How well do first-principles methods describe C14H18N6 (P-1)?

Volume
- calculated, r2SCAN+rVV10: 8.01 Å³/atom
- experiment: 8.11 Å³/atom (294 K, diffraction)